Task: estimate the GGA-PBEsol result for the (100) surface of KNaSmNbO5 [P4/nmm] (11.3 Å film).
Answer: largest on-site spin moment 4.994 μ_B

Task: estimate the r²SCAN result for S substituting for N (next to 6 Ti) in HfTi2N3 [P4/nmm] (1 in 24).
Answer: N(E) within ~0.4 eV of EF 0.383 states/eV per atom

Q: What does vdW-DF2 give for a neutral Mg vacancy in Ba₃Mg₂In₇ [C2/m] (36-site supercell, all Δμ = 0 relative to the elemental phases) (remark: doubtful: it includes the strain energy of another functional's geometry)?
A: The E_f is -0.1 eV.

Q: What does r²SCAN give for Zr₂In [C2/m]?
A: The N(E) within ~0.2 eV of EF is 0.576 states/eV per atom.

Task: estimate the PET-MAD-S 1.6 (machine-learned potential) result for the (110) Ba₅Mg surface [P4/mmm] (6.1 Å slab).
Answer: surface energy σ 0.3 J m-2

Q: What does r²SCAN give for a neutral Cl vacancy (next to 1 Mg and 2 Mn) in MgMn₂Cl₆ [C2/m] (36-site supercell, all Δμ = 0 relative to the elemental phases) (remark: not the ground state; doubtful: it includes the strain energy of another functional's geometry)?
A: The E_f is 4.6 eV.

Q: What does N12 give for a neutral Sc vacancy in ScNiAlO₄ [Imma] (28-site supercell, all Δμ = 0 relative to the elemental phases) (remark: not the ground state; doubtful: it includes the strain energy of another functional's geometry)?
A: The E_f is 10.6 eV.

Task: estimate the HISS result for Mg₄GaSn₃ [P4/mmm] (remark: doubtful).
Answer: N(E) within ~0.4 eV of EF 0.378 states/eV per atom

Task: estimate the r²SCAN result for Mo₃MnRu₂ [P4/mmm].
Answer: ρ 10.29 g/cc, mean nearest-neighbour (NN) spacing 2.708 Å and mean interatomic distance between molybdenum and its 14 nearest neighbouring atoms 2.902 Å

Q: What does GGA-PBEsol give for a substitutional Cu impurity at the In site in corundum-type In₂O₃ [R-3c] (1 in every 12 substituted)?
A: The net spin magnetisation per cell is 2 μ_B and the largest on-site spin moment is 0.898 μ_B.

When Zn0.8Mg0.2O (alloy, Fm-3m) is measured, the smallest direct gap is 4.73 eV (film, abstract says band gap).
Q: What does LDA (VWN) give for the (010) surface of MgZn4O5 [Immm] (8.5 Å film)?
A: The computed lowest direct bandgap is 1.214 eV.

In experiments on CdSnO3 (R-3), the band gap is 3.07 eV (ilmenite).
Q: What does DD-PBE0 give for rhombohedral CdSnO₃?
A: The computed widest band gap in the vicinity of the Fermi level is 3.265 eV and the computed E_LUMO − E_HOMO is 3.265 eV.